- ZrVS4 (Pc), spins ferromagnetic: DFT-PBE magnetic moment 0.17 μB per atom
- wurtzite MgO, at 6 GPa: DFT-PBEsol hole effective mass (harmonic mean over directions) 0.847 m0
- CsNaMnH6 (F-43m): DFT-PBE formation energy per atom -0.02 eV atom⁻¹
- ZrSiO4 (F-43m), -0.5% biaxial strain in the (110) plane: DFT (LDA) cell volume per atom 22.8 A^3/atom [lab value: unstrained ZrSiO4 (I41/amd): volume 10.86 Å³/atom (diffraction)]
- ordered Zr0.5Hf0.5O2 (I-4m2): DFT-PBE static dielectric constant 15.0 [lab value: Zr0.5Hf0.5O2 (ferroelectric orthorhombic, Pca21): static permittivity 40 (film, 10 nm, C-V measurement)]
- M-YTaO4 (C2/c): DFT-r2SCAN (remark: doubtful: it includes the strain energy of another functional's geometry) ΔE relative to P-4m2 -237.6 meV atom⁻¹
- Bi2Mn4O9 (Pbam): PBE+U maximum site-projected spin moment 4.230 μ_B
- Hf2CoNi3Si4 (C222): rSCAN magnetic moment 0.14 μB per atom